Calculated properties

With r2SCAN, we obtain for Ti4 W1 (I4/m, #87) a lattice constant a of 7.234 Å, a lattice constant c of 3.233 Å, a density of 7.369 g/cm³ and a mean distance to the nearest neighbour of 2.677 Å.

Calculations on In1 N1 Y2 (R3̄m, #166) with r2SCAN yield a lattice constant a of 3.537 Å, a lattice constant c of 23.41 Å, a density of 6.023 g/cm³ and a mean distance to the nearest neighbour of 2.650 Å.

In experiments on unstrained In3 Ru1 (P42/mnm), a = 6.995, c = 7.236 Å (powder X-ray diffraction). Calculations on In3 Ru1 (P4₂/mnm, #136) (biaxial ε∥ = +1.2%, (110) plane) with r2SCAN yield a lattice constant a of 7.037 Å, a lattice constant c of 7.386 Å, a density of 8.093 g/cm³, a mean distance to the nearest neighbour of 2.681 Å, a shortest distance from In to its first shell of neighbours of 2.637 Å and a longest distance from In to its first shell of neighbours of 2.803 Å.

Calculations on Ge2 Pb1 Sn1 (Pmc2₁, #26) with r2SCAN yield a lattice constant a of 4.392 Å, a lattice constant b of 7.619 Å, a lattice constant c of 7.232 Å, a density of 6.465 g/cm³, a mean distance to the nearest neighbour of 2.674 Å and a shortest distance from Sn to its first shell of neighbours of 2.653 Å.

Calculations on Gd1 O1 Si1 (C2/m, #12) (under uniaxial strain of +1% in the [112̄0] direction) with PBEsol yield a lattice constant a of 6.617 Å, a lattice constant b of 3.798 Å, a lattice constant c of 8.609 Å, a density of 6.394 g/cm³, a mean distance to the nearest neighbour of 2.307 Å and a shortest distance from Si to its first shell of neighbours of 2.397 Å.

Calculations on Ge2 S1 Se3 Sn2 (R3m, #160) (under uniaxial strain of -0.75% in the [112̄0] direction) with r2SCAN yield a lattice constant a of 4.017 Å, a lattice constant c of 43.75 Å, a density of 5.336 g/cm³, a mean distance to the nearest neighbour of 2.695 Å, a shortest distance from Sn to its first shell of neighbours of 2.692 Å and a longest distance from Sn to its first shell of neighbours of 3.349 Å.

Experimentally, unstrained V (Im-3m) has a density of 6100 kg/m³, or 6.1 g/cm³ (at STP). Experimentally, unstrained V (bcc, Im-3m) has a = 3.03 Å. Calculations on V (Im-3m) (-1.5% uniaxial strain along [111]) with r2SCAN yield a lattice constant a of 2.981 Å, a density of 6.386 g/cm³, a mean distance to the nearest neighbour of 2.543 Å, a shortest distance from V to its first shell of neighbours of 2.543 Å, a longest distance from V to its first shell of neighbours of 2.595 Å and a mean transverse strain of 0.738 %.

Calculations on Al4 As1 In1 Sb4 (R3m, #160) (under uniaxial strain of -1.5% in the [112̄0] direction) with r2SCAN yield a lattice constant a of 4.351 Å, a lattice constant c of 53.52 Å, a density of 4.501 g/cm³, a mean distance to the nearest neighbour of 2.620 Å, a shortest distance from Sb to its first shell of neighbours of 2.653 Å and a longest distance from Sb to its first shell of neighbours of 2.815 Å.

In experiments on Mn1 Si2 (tetragonal), the density is 5.24 g/cm³. Calculations on Mn1 Si2 (P6₄22, #181) with r2SCAN yield a lattice constant a of 4.322 Å, a lattice constant c of 6.381 Å, a density of 5.362 g/cm³ and a mean distance to the nearest neighbour of 2.464 Å.

Calculations on Ge2 Nb2 Ta1 Zr1 (P4mm, #99) with r2SCAN yield a lattice constant a of 3.792 Å, a lattice constant c of 7.424 Å, a density of 9.383 g/cm³, a mean distance to the nearest neighbour of 2.708 Å and a mean distance from Zr to its 5 nearest neighbours of 2.761 Å.

With r2SCAN+D3(BJ), we obtain for S2 Se4 Ti3 (P3m1, #156) (biaxial ε∥ = -1%, (0001) plane) a lattice constant a of 3.454 Å, a lattice constant c of 17.95 Å, a density of 4.688 g/cm³, a mean distance to the nearest neighbour of 2.478 Å, a shortest distance from Se to its first shell of neighbours of 2.527 Å and a longest distance from Se to its first shell of neighbours of 2.554 Å.

Experiment gives Hg1 Se1 (tiemannite, F-43m) a density of 8.2 g/cm³. With r2SCAN, we obtain for Hg1 Se1 (Cmc2₁, #36) a lattice constant a of 4.375 Å, a lattice constant b of 7.566 Å, a lattice constant c of 7.150 Å, a density of 7.845 g/cm³, a mean distance to the nearest neighbour of 2.675 Å and a mean distance from Hg to its 4 nearest neighbours of 2.679 Å.

In experiments on YTaO4 (C2/c), b = 10.931 Å (powder X-ray diffraction, on the paper's own axes). In experiments on YTaO4 (phase not stated), the density is 7.5 g/cm³ (Nb-activated phosphor). With PBEsol, we obtain for M-YTaO₄ a lattice constant a of 6.939 Å, a lattice constant b of 10.90 Å, a lattice constant c of 5.039 Å, a density of 7.652 g/cm³, a mean distance to the nearest neighbour of 1.961 Å and a β of the conventional cell of 130.5 °.

With r2SCAN, we obtain for Al2B2P3As (P3m1) a lattice constant a of 3.547 Å, a lattice constant c of 12.10 Å, a density of 3.067 g/cm³, a mean distance to the nearest neighbour of 2.127 Å, a shortest distance from B to its first shell of neighbours of 1.985 Å and a longest distance from B to its first shell of neighbours of 2.144 Å.

In the lab, unstrained In2 Pt1 (cubic, Fm-3m) shows a = 6.366 Å. In the lab, unstrained In2 Pt1 (damiaoite, Fm-3m) shows a density of 10.94 g/cm³ (given as specific gravity). Calculations on In2 Pt1 (Fm3̄m, #225) (biaxial ε∥ = -1.2%, (111) plane) with r2SCAN yield a lattice constant a of 6.384 Å, a density of 10.85 g/cm³, a mean distance to the nearest neighbour of 2.757 Å, a shortest distance from Pt to its first shell of neighbours of 2.757 Å, a longest distance from Pt to its first shell of neighbours of 2.787 Å and a strain normal to the (111) plane of 1.360 %.

Calculations on Mg4 Se2 Sn1 Te3 (R3m, #160) with r2SCAN yield a lattice constant a of 4.128 Å, a lattice constant c of 51.27 Å, a density of 4.981 g/cm³, a mean distance to the nearest neighbour of 2.904 Å, a shortest distance from Te to its first shell of neighbours of 2.935 Å and a longest distance from Te to its first shell of neighbours of 3.138 Å.